According to GW (G₀W₀@r2SCAN), GeI3 [R-3] (+3% biaxial strain in the (10-10) plane, other dimensions held) has a calculated electronic band gap of 4.09 eV.

According to HSE06+D3, Mo₂WS₂Se₄ [Cm] ((001) in-plane biaxial strain of -1.2%) has a volume per atom of 19.1 Å³ per atom.

According to HSE, WV2O6 [P42/mnm] (-1.5% uniaxial strain along [100]) (remark: doubtful) has a calculated electronic band gap of 1.39 eV.

According to GGA-PBEsol, PtCeSi [I4₁md] (under 1.5 GPa) has a calculated electronic band gap of 0.00 eV. In the lab, PtCeSi (I41md) at ambient pressure shows a band gap of 0 eV (a metal, no gap).

According to GGA-PBEsol, In₂YRbI₆ [R3] (remark: doubtful) has an electron band mass of 1.76 m0.

At the r²SCAN level, Al₂Mg₃P₄ [C2/c] shows an electron band mass of 0.34 m0.

According to DFT-LDA, LiCa [Pm3̄m] has an elastic constant C44 of 13.09 GPa, a Voigt-Reuss-Hill Poisson ratio ν_VRH of 0.270, a longitudinal wave speed cL in a polycrystal of 4.837 km s⁻¹, a speed of sound (shear waves, polycrystal) of 2.717 km s⁻¹ and a Debye temperature ΘD from the average sound velocity of 293.6 K.

According to PET-MAD-S 1.6 (machine-learned potential), MgZrN2 [P3m1] has a lowest q = 0 optical phonon frequency ν_opt (minus sign if imaginary) of 153.2 cm-1.